First-principles data

α-MgH2 in #136, under 4 GPa; DFT (PBE); volume per atom: 9.5 Å³/atom; vs measured: MgH2 (P42/mnm) at ambient pressure: volume = 10.27 Å³/atom (diffraction)
cubic BaZrO3 in Pm-3m; r2SCAN meta-GGA; volume per atom: 14.9 Å³/atom; vs measured: volume = 14.73 Å³/atom (diffraction)
Ni in #225; optB86b-vdW; net magnetic moment μ: 0.61 μB/atom; vs measured: saturation moment per atom = 0.6 μB (bulk value)
GeSi2N4 in Pm, -2.4% biaxial strain in the (100) plane, other dimensions held; GFN1-xTB (tight binding); electron band mass: 1.23 m0
lutetium scandium aluminum oxide (LuScAl2O6) in #146; r2SCAN meta-GGA; calculated bandgap energy: 5.29 eV
Ac-Zn-Sn compound Ac2ZnSn in #225; PET-OMat-S (machine-learned potential); heat of formation: -0.45 eV atom⁻¹
Pt-In-Sn compound Pt2In3Sn in #160; PET-MAD-S 1.6 (machine-learned potential); heat of formation: -0.59 eV atom⁻¹
cesium indium chloride (CsInCl4) in #137, -2.25% biaxial strain in (001), no Poisson relaxation; PET-OMat-S (machine-learned potential); strain energy: 1.963 meV per atom; average in-plane stress (tensile positive): -0.373 GPa
Al4PAs2Sb in Amm2; DFT (PBE); electron band mass: 0.29 m0
indium aluminum phosphide (In2AlP3) in #164, P3m1-type order, 17% pairs of dissimilar atoms; LAK (remark: doubtful: it includes the strain energy of another functional's geometry); heat of formation: -0.09 eV atom⁻¹
PdPtSeTe in #25; SevenNet-0 (machine-learned potential); lowest zone-centre optic mode frequency (negative when imaginary): 53.41 cm-1
thallium bismuth fluoride (Tl3BiF6) in #225, under 2 GPa; SevenNet-0 (machine-learned potential); volume per atom: 22.2 Å³/atom
Si4C3Ge in #6, biaxial ε∥ = -1%, (001) plane; PET-MAD-S 1.6 (machine-learned potential); strain energy: 2.879 meV per atom; average in-plane stress (tensile positive): -3.817 GPa
CuInTe2 in C2/m, +0.5% biaxial strain in the (100) plane; DFT (PBE); d_max from In to its first coordination shell: 3.098 Å; (100) out-of-plane strain: -0.516 %
alpha-Zr, +2% strain along the [11-20] axis, no transverse cell relaxation; EAM (force field); strain energy: 4.340 meV per atom; uniaxial tensile stress (negative in compression): 3.046 GPa
Ta-Cu compound TaCu in #12, biaxial ε∥ = +2%, (010) plane; optB88-vdW; volume per atom: 15.5 Å³/atom
cubic perovskite BaTiO3, under 2 GPa; DFT (PBE) (remark: doubtful: the differences between the cells may be largely numerical noise or rounding); electron band mass: 0.59 m0; vs measured: BaTiO3 (phase not stated) at ambient pressure: electron mass = 10 m_e (smallest effective mass, slightly oxygen-deficient)
Al3As2Sb in #156; DFT (PBEsol); harmonic mean of the directional hole effective masses: 0.270 m0; shear modulus (VRH average): 33.59 GPa; VRH-averaged elastic modulus E: 85.82 GPa; single-crystal elastic constant C11: 113.1 GPa; single-crystal elastic constant C12: 43.78 GPa
GaTaS2Se2 in #6; PBE+D3(BJ); heat of formation: -0.71 eV atom⁻¹
ordered Cd0.25Zn0.75S0.75Se0.25 in #156; vdW-DF; volume per atom: 24.2 Å³/atom
TiRuO3 in R3c, -1% uniaxial strain along [0001]; DFT (PBE); calculated bandgap energy: 0.54 eV
hcp Fe; r2SCAN meta-GGA; electronic density of states near the Fermi level (within about 0.2 eV): 1.151 states/eV per atom; mean Fermi speed: 3.842 10⁵ m/s
calcium aluminum zirconium oxide (CaAl2ZrO6) in #123; SCAN; calculated direct band gap: 2.876 eV
Ge3Bi2Te6 in #160, biaxial ε∥ = -0.5%, (0001) plane; r²SCAN+rVV10; (0001) out-of-plane strain: 0.550 %
CuPt-ordered In0.5Ga0.5P, under 1.5 GPa; DFT (PBEsol); lowest zone-centre optic mode frequency (negative when imaginary): 60.04 cm-1
strontium hafnium phosphide (SrHfP6) in #8; DFT (PBE); electronic density of states near the Fermi level (within about 0.2 eV): 0.284 states/eV per atom
SnSiO3 in Amm2; DFT-LDA; harmonic mean of the directional hole effective masses: 1.066 m0
Sc2NbVMg4Sb4 in #21; DFT (PBEsol); heat of formation: -0.10 eV atom⁻¹
CdGeCS in Pmm2, on the lattice of ZnGeCS; DFT (PBE) (remark: doubtful: the gap is so narrow that the bands may be crossed or inverted); calculated direct band gap: 0.161 eV
titanium niobium tantalum carbide (TiNb2TaC4) in #10, biaxial ε∥ = +2.4%, (100) plane; DFT (PBE); electronic density of states near the Fermi level (within about 0.2 eV): 0.355 states/eV per atom; strain energy: 21.41 meV per atom; average in-plane stress (tensile positive): 13.05 GPa
scandium tantalum oxide (ScTaO4) in #115; DFT (PBEsol); mass per unit volume: 7.697 g/cm³; mean nearest-neighbour distance: 2.015 Å; unit cell dimension a: 3.486 Å
HfPtS2Se2 in #10; r²SCAN+rVV10; calculated bandgap energy: 0.73 eV